Within r2SCAN, BaTiHO<sub>2</sub> in #123 is found to have a volume of 12.9 Å³ per atom. Within r2SCAN, NaBaGa<sub>3</sub>N<sub>4</sub> in #10 is found to have a volume of 13.7 Å³ per atom. Within r2SCAN, Sc<sub>4</sub>N<sub>3</sub> in #166 is found to have a volume of 13.4 Å³ per atom. Within r2SCAN, CaPt3O6 in C2/m is found to have a volume of 14.0 Å³ per atom. GeNb<sub>9</sub>O<sub>9</sub>Cl<sub>20</sub>F in #1 was studied in r²SCAN+D4, where its volume equals 21.1 Å³ per atom. NaNbO<sub>3</sub> in #163 was studied in r²SCANh, where its volume equals 13.0 Å³ per atom. Experimentally, NaNbO3 (Pbcm) has a volume of 11.88 Å³/atom (diffraction). TiNb<sub>2</sub>Cu in #166 was studied in r2SCAN, where its volume equals 16.1 Å³ per atom. Ba<sub>2</sub>YCoO<sub>5</sub> in #14 was studied in r²SCAN+U, where its volume equals 16.6 Å³ per atom. Within PBEsol, Sc4MgTiOs4 in P4/m is found to have a volume of 16.6 Å³ per atom. Within r2SCAN, NaMoO2 in P-1 is found to have a volume of 10.6 Å³ per atom. Ba<sub>4</sub>PbBi<sub>3</sub>O<sub>12</sub> in #148 was studied in r2SCAN, where its volume equals 16.4 Å³ per atom. Within r2SCAN, Hf<sub>2</sub>Nb<sub>5</sub>Co in #123 is found to have a volume of 18.0 Å³ per atom. Within PBEsol, BaZnP<sub>2</sub>Se<sub>6</sub> in #4 is found to have a volume of 27.8 Å³ per atom. Within r2SCAN, K<sub>3</sub>NaO in #63 is found to have a volume of 42.9 Å³ per atom. CsYZnS3 in Cmcm was studied in r²SCAN+rVV10, where its volume equals 26.7 Å³ per atom. Within r²SCAN+rVV10, Mg4GeSe5 in I4/m is found to have a volume of 20.8 Å³ per atom. Y<sub>4</sub>Si<sub>3</sub>H<sub>4</sub>Br<sub>4</sub>F<sub>10</sub> in #12 was studied in r2SCAN, where its volume equals 17.6 Å³ per atom. Na2NiTiO4 in Pbcm was studied in r²SCAN+U, where its volume equals 10.5 Å³ per atom. SrThP2 in R-3m was studied in r²SCAN+rVV10, where its volume equals 27.5 Å³ per atom. RbK3Mg2Sb2 in P4mm was studied in r2SCAN, where its volume equals 42.1 Å³ per atom. YIn<sub>11</sub>N<sub>12</sub> in #36 was studied in r²SCAN+rVV10, where its volume equals 15.7 Å³ per atom. Nb<sub>3</sub>Mo in #225 was studied in r2SCAN, where its volume equals 17.3 Å³ per atom. Within HSE06+D3, CuC<sub>2</sub>H<sub>6</sub>SeCl in #14 is found to have a volume of 11.7 Å³ per atom. Y<sub>3</sub>S<sub>3</sub>Cl in #221 was studied in r2SCAN, where its volume equals 23.3 Å³ per atom. Lu2O2(O2) in P21/c was studied in r2SCAN, where its volume equals 12.1 Å³ per atom. Within PBEsol, NaCaN<sub>4</sub> in #123 is found to have a volume of 13.4 Å³ per atom. Within r2SCAN, InI<sub>3</sub> in #70 is found to have a volume of 41.5 Å³ per atom. TeO<sub>2</sub> in #15 was studied in HSE06+D3, where its volume equals 15.1 Å³ per atom. When TeO2 (P41212) is measured, the volume is 14.66 Å³/atom (diffraction). NbAl<sub>3</sub>B<sub>8</sub> in #191 was studied in r2SCAN, where its volume equals 8.6 Å³ per atom. ZrS<sub>2</sub> in #164 was studied in HSE06+D3, where its volume equals 21.4 Å³ per atom. Within r²SCAN+rVV10, Cs<sub>2</sub>NiTe<sub>2</sub> in #55 is found to have a volume of 35.1 Å³ per atom. Within PBEsol, NaPt3P in P4/nmm is found to have a volume of 16.7 Å³ per atom.